Calculated properties

r²SCAN predicts that Li9B18P in Amm2 has a V/N of 9.0 Å³/atom.
r²SCAN gives Pb4Sn(CO3)5 in P1 a V/N of 13.2 Å³/atom.
r²SCAN+rVV10 gives Li2HgCl4 in I-42m a V/N of 23.6 Å³/atom.
r²SCAN gives K2CuVSe4 in Fddd a V/N of 27.9 Å³/atom. Measurements on it find a volume of 27.39 Å³/atom (293 K, diffraction).
rev-vdW-DF2 predicts that Ba2H3Cl in P-3m1 has a V/N of 20.1 Å³/atom.
r²SCAN+U gives tetragonal perovskite bismuth cobaltite a V/N of 13.2 Å³/atom.
r²SCAN gives C15 HfMo2 a V/N of 17.9 Å³/atom. Experimentally, HfMo2 (Fd-3m) has a volume of 17.93 Å³/atom (diffraction).
r²SCAN gives Ca4AsCl5 in P-3m1 a V/N of 28.6 Å³/atom.
r²SCAN gives Li2HgBeF6 in C2 a V/N of 13.4 Å³/atom.
r²SCAN+rVV10 gives Zr2Si in I4/mcm a V/N of 19.3 Å³/atom. In experiments on it, the volume is 19.39 Å³/atom (diffraction).
r²SCAN+rVV10 predicts that Cs3K2AuSb2 in P63/mmc has a V/N of 43.9 Å³/atom.
r²SCAN+rVV10 predicts that SbBrF2 in Pmn21 has a V/N of 22.5 Å³/atom.
r²SCAN gives cubic Cs3AlF6 in Fm-3m a V/N of 19.9 Å³/atom. When it is measured, the volume is 20.26 Å³/atom (diffraction).
r²SCAN+rVV10 gives Cs2PtTe2 in Immm a V/N of 37.5 Å³/atom.
r²SCAN+rVV10 gives CaZn in Cmcm a V/N of 25.8 Å³/atom.
r²SCAN gives NaLa(SO4)2·H2O in P3121 a V/N of 12.5 Å³/atom. In experiments on NaLa(SO4)2·H2O (P3121), the volume is 12.41 Å³/atom (296 K, diffraction).
HSE06+D3 predicts that NiHfS2Br2 in R-3m has a V/N of 22.3 Å³/atom.
r²SCAN gives La2Ge2Br in I41/amd a V/N of 29.1 Å³/atom.
r²SCAN+rVV10 gives CsKSnClF3 in Pnma a V/N of 22.4 Å³/atom.
r²SCAN+rVV10 predicts that Rb2NaTlCl4 in R-3m has a V/N of 27.0 Å³/atom.
GGA-PBEsol gives PrPd2Hg4Tl3 in Amm2 a V/N of 22.3 Å³/atom.
r²SCAN gives TiNb2Al in P42/mmc a V/N of 17.2 Å³/atom.
r²SCAN predicts that ZrAl3-type Pd3Tl in I4/mmm has a V/N of 16.5 Å³/atom.
r²SCAN+rVV10 gives Li3YBr4Cl2 in C2 a V/N of 24.2 Å³/atom.
vdW-DF-cx gives Hg2TaS2 in R-3m a V/N of 21.4 Å³/atom.
rev-vdW-DF2 gives In2TaSe2 in R3m a V/N of 24.5 Å³/atom.
r²SCAN+D4 predicts that NbSe2Cl2 in C2/m has a V/N of 23.8 Å³/atom. As measured, NbSe2Cl2 (P-1) has a volume of 23.68 Å³/atom (diffraction).
r²SCAN predicts that Cs2Pb2Si4O11 in C2 has a V/N of 18.2 Å³/atom.
r²SCAN predicts that CsCdScSe3 in Cmcm has a V/N of 30.0 Å³/atom.
r²SCAN gives Sc2InC MAX phase a V/N of 18.6 Å³/atom.
r²SCAN+rVV10 gives SrLaBr5 in P21/m a V/N of 33.8 Å³/atom.
r²SCAN predicts that KAu3Te2 in C2/m has a V/N of 27.2 Å³/atom.